DFT results

| formula | space group | functional | result | measured |
|---|---|---|---|---|
| SrAl2O4 (strontium aluminum oxide) | #62 | HSE06 | calculated minimum direct band gap 6.25 eV; calculated energy gap including spin-orbit interaction 6.25 eV | SrAl2O4 (P21): optical gap 6.5 eV (onset of fundamental absorption in VUV spectra) |
| Ti3NiAl3Si2 (titanium nickel aluminum silicide) | #189 | r2SCAN | average atomic basin volume of titanium from Bader analysis 10.9 Å^3; average atomic basin volume of nickel from Bader analysis 24.6 Å^3; average atomic basin volume of aluminum from Bader analysis 7.8 Å^3; average atomic basin volume of silicon from Bader analysis 25.1 Å^3 | - |